First-principles data

compound  symmetry  system  theory  remark  result  experiment
NiRu  No. 156  -  GGA-PBE  -  E_f 0.1 eV per atom  -
MoWS4  P-6m2  +2% biaxial strain in the (0001) plane  PBE+D3(BJ)  -  min. optical phonon freq. at Γ (imag. as negative) 32.14 cm^-1  -
NiSe  No. 131  ε_[001] = +3%, uniaxial  r²SCAN  -  length of lattice vector a 3.446 Å; cell parameter along the c axis 6.251 Å; D_calc 6.158 g/cc; average nearest-neighbour interatomic distance 2.326 Å; shortest center-to-vertex distance in the Ni coordination polyhedron 2.326 Å; maximum distance from Ni to its first-shell neighbors 2.326 Å  unstrained NiSe (phase not stated): density = 7.2 g/cm³ (300 K)
zinc-blende InP  No. 216  -  GGA-PBEsol  -  mean atomic volume 25 Å^3/atom  volume = 25.03 Å³/atom (diffraction)
Ta2LuYO8  No. 5  (001) in-plane biaxial strain of -1.2%  r²SCAN  -  length of lattice vector a 6.883 Å; b-axis length 10.78 Å; cell parameter along the c axis 5.053 Å; D_calc 8.735 g/cc; average nearest-neighbour interatomic distance 1.962 Å; shortest center-to-vertex distance in the Y coordination polyhedron 2.274 Å  -
ordered Ge0.5Si2.5C  No. 25  (001) in-plane biaxial strain of +0.5%  DFT-LDA  -  density of electronic states g(E) within roughly 0.2 eV on either side of the Fermi level 0.073 states/eV per atom  -
Zr2Cd2P3Cl3  No. 12  +3% axial strain along [001] at fixed cross-section  PET-OMAD-S+D3(BJ) (machine-learned potential)  -  strain energy Es 6.492 meV atom⁻¹; σ_uniaxial (tensile > 0) 3.182 GPa  -
CuAgO4  No. 38  external pressure of 2.5 GPa  GGA-PBEsol  -  length of lattice vector a 4.205 Å; b-axis length 2.945 Å; cell parameter along the c axis 9.757 Å; D_calc 6.471 g/cc; average nearest-neighbour interatomic distance 1.963 Å; shortest center-to-vertex distance in the Ag coordination polyhedron 2.015 Å  -
CsCl-type AlNi  -  external pressure of 12 GPa  GGA-PBE  -  density of electronic states g(E) within roughly 0.2 eV on either side of the Fermi level 0.387 states/eV per atom; average Fermi velocity 7.649 10⁵ m/s  -
Mn2CoFe2  No. 107  -  PET-OMat-S (machine-learned potential)  -  elastic stiffness constant C44 120.5 GPa; isotropic Poisson ratio (VRH) 0.264; polycrystalline longitudinal sound velocity 5.711 km/s; transverse sound velocity vt of the polycrystalline aggregate 3.232 km/s; Debye temperature (elastic) 477.4 K  -
Al3P2As  No. 156  -  GGA-PBEsol  -  hole effective mass mh* harmonically averaged over directions 0.310 m_0; G_VRH 43.60 GPa; aggregate Young's modulus Y (VRH) 111.0 GPa; elastic stiffness constant C11 148.5 GPa; elastic stiffness constant C12 52.95 GPa  -
Sn2Ag3Ni3  No. 25  ε_[001] = -0.8%, uniaxial  GGA-PBE  -  maximum distance from Ni to its first-shell neighbors 3.195 Å; average Poisson strain 0.282 %  -
AlGaInP3  No. 44  in the InGaAlAs3 lattice  GGA-PBE  -  bulk modulus B 39 GPa  -
AlPt2Rh  No. 156  external pressure of 10 GPa  GGA-PBEsol  -  density of electronic states g(E) within roughly 0.2 eV on either side of the Fermi level 0.788 states/eV per atom; average Fermi velocity 4.401 10⁵ m/s  -
Mo2WHfN4  No. 10  external pressure of 2 GPa  SCAN  -  density of electronic states g(E) within roughly 0.2 eV on either side of the Fermi level 0.430 states/eV per atom  -
SnPBr  No. 156  -  DFT-LDA  doubtful: the gap is so narrow that the bands may be inverted  hole effective mass mh* harmonically averaged over directions 0.397 m_0  -
CaNa2ZrS4  Pc  -  HSE  -  calculated band gap Eg 2.7 eV  -
GaB2N2Sb  No. 8  -  DFT-LDA  -  mean atomic volume 18 Å^3/atom  -
Ti2SnPb3O9  No. 99  (001) in-plane biaxial strain of -1.5%  GGA-PBEsol  -  calculated band gap Eg 1.6 eV  -
TiCdCu2Te4  No. 121  ε_[110] = +1%, uniaxial  GGA-PBEsol  -  strain energy Es 0.371 meV atom⁻¹; σ_uniaxial (tensile > 0) 0.422 GPa  -
NbVCN  No. 156  -  r²SCAN  -  mean atomic volume 10 Å^3/atom  -
NiCo2Si6  No. 164  sheared by +3.6% between the [1-100] and [11-20] axes  optB88-vdW  -  density of electronic states g(E) within roughly 0.2 eV on either side of the Fermi level 0.253 states/eV per atom; strain energy Es 3.721 meV atom⁻¹; shear stress component 2.634 GPa  -
ordered Sr0.5Ca0.5HfO3  No. 123  -  PW91  doubtful  hole effective mass mh* harmonically averaged over directions 1.264 m_0  -
GeSi2O6  No. 5  ε_[100] = +1.6%, uniaxial  DFT-LDA  -  calculated band gap Eg 5.2 eV  -